With r2SCAN+rVV10, we obtain for tetragonal BaMg2In2 [I4/mmm] a volume per atom of 29.5 Å³/atom. With r2SCAN+rVV10, we obtain for alpha-barium hexafluorozirconate a volume per atom of 13.8 Å³/atom. As measured, it has a volume of 14.20 Å³/atom (diffraction).